Simulation summary

DFT (PBEsol) predicts that CaLaPt₄ [F4̄3m, No. 216] has an average DOS within approximately ±0.2 eV of the Fermi level of 0.740 states/eV per atom, a GH of 67.26 GPa, a Hill Young's modulus EH of 176.8 GPa, an elastic stiffness constant C11 of 226.2 GPa, an elastic stiffness constant C12 of 125.2 GPa and an elastic stiffness constant C44 of 81.49 GPa.
DFT (PBEsol) gives Mg₂Zn₅STe₆ [R3m, No. 160] a lowest zone-centre optic mode frequency (negative when imaginary) of 19.37 cm^-1.
r2SCAN meta-GGA gives MgBiSe₂Br [C2/m, No. 12] a mean bond length between the Bi site and its 5 nearest neighbours of 2.929 angstrom.
HSE06+D3 gives Bi₂STeBr₂ [P3m1, No. 156] a computed minimum direct energy gap of 1.716 eV.
LDA (VWN) gives ZrW2B2 [I4/mmm] an average DOS within approximately ±0.2 eV of the Fermi level of 0.313 states/eV per atom.
HSE06 hybrid DFT predicts that BeZnCd₄Se₆ [Cm, No. 8] (in the unit cell of BeZnCd₄S₆) has a computed minimum direct energy gap of 2.468 eV.
HSE06 hybrid DFT predicts that ordered Ti₂CoAl₁.₅Ga₁.₅ [I4/mmm, No. 139] has an average DOS within approximately ±0.4 eV of the Fermi level of 0.474 states/eV per atom, a spin polarization P close to the Fermi level of -16.71 % and a largest single-site spin moment (m_max) of 1.325 μ_B.
HSE06 hybrid DFT predicts that TiRhCuGa [F4̄3m, No. 216] has a lowest zone-centre optic mode frequency (negative when imaginary) of 103.3 cm^-1.
SCAN+rVV10 predicts that TaZrVN₃ [P3, No. 143] (in the unit cell of TaNbVN₃) has an average DOS within approximately ±0.4 eV of the Fermi level of 0.311 states/eV per atom.
LAK gives zirconium nickel tin (ZrNiSn) [P6₃mc, No. 186] an average DOS within approximately ±0.2 eV of the Fermi level of 0.223 states/eV per atom.
r²SCAN+rVV10 gives tin sesquioxide (Sn₂O₃) [R3̄, No. 148] a formation energy of -1.67 eV/atom.
MS1 predicts that Ca₂SnF₈ [C2/m, No. 12] has a computed bandgap of 5.23 eV.
r2SCAN meta-GGA gives La₂AgCuSi₂ [P6̄m2, No. 187] (remark: doubtful) an electrical resistivity at 300 K of 60.2 μΩ·cm.
r²SCAN+rVV10 predicts that Pb₄GeTe₅ [I4/mmm, No. 139] (remark: doubtful: it includes the strain energy of another functional's geometry) has a formation energy of -0.38 eV/atom.
DFT (PBEsol) predicts that ZrNi₆Al [P4/mmm, No. 123] has a volume of 11.7 Å³ per atom.
DD-PBE0 predicts that bismuth niobate (BiNbO₄) [I4₁/amd, No. 141] has a computed minimum direct energy gap of 4.721 eV. Measurements on BiNbO4 (P-1) find a band gap of 3.36 eV (powder, diffuse reflectance).
r2SCAN meta-GGA gives HfZrCoNi [Amm2] (-2% biaxial strain in the (001) plane) an a-axis length of 3.978 angstrom, a b-axis lattice constant of 3.151 angstrom, a length of lattice vector c of 10.04 angstrom, a density ρ of 10.22 g/cm^3, an average nearest-neighbor distance of 2.595 angstrom and a shortest Zr–neighbor distance in the first coordination shell of 2.592 angstrom.
DD-r²SCANH gives CdCl2 [P3m1] a computed bandgap of 6.54 eV. Experimentally, CdCl2 (phase not stated) has a band gap of 6.7 eV (35 K, approximate, onset of interband transition above exciton peak, reflectance).
r2SCAN meta-GGA predicts that BaYPd₂P₂ [P3̄m1, No. 164] has an average DOS within approximately ±0.2 eV of the Fermi level of 0.220 states/eV per atom, a ħω_p (directional average) of 3.731 eV, a Drude plasma frequency for light polarized in the basal plane of 4.553 eV, a bare c-axis plasma frequency ωp,c of 0.541 eV, a directionally averaged resistivity–mean free path product of 26.17 10⁻¹⁶ Ω m² and a ρ0λ within the basal plane of 17.58 10⁻¹⁶ Ω m².
r²SCAN+SOC gives ordered YSc₀.₅Al₀.₅N₂ [Pmmm, No. 47] a direction-averaged hole mass mh (harmonic mean) of 0.358 m_0.
HSE06 hybrid DFT predicts that GaBP₂ [P4̄m2, No. 115] has a computed minimum direct energy gap of 1.509 eV.
rev-vdW-DF2 gives Na2GeBr2Cl2 [Cmmm] (+3% uniaxial strain along [010]) a computed bandgap of 2.82 eV.
r2SCAN meta-GGA predicts that MnPd₈ [I4/mmm, No. 139] has a density ρ of 11.22 g/cm^3, an average nearest-neighbor distance of 2.740 angstrom, an a-axis length of 8.296 angstrom, a length of lattice vector c of 3.898 angstrom and a mean bond length between the Pd site and its 12 nearest neighbours of 2.765 angstrom.
r2SCAN meta-GGA predicts that TaPd₂P₂ [P3̄m1, No. 164] (in the unit cell of ZrPd₂P₂) has an average nearest-neighbor distance of 2.424 angstrom and a mean bond length between the Ta site and its 6 nearest neighbours of 2.675 angstrom.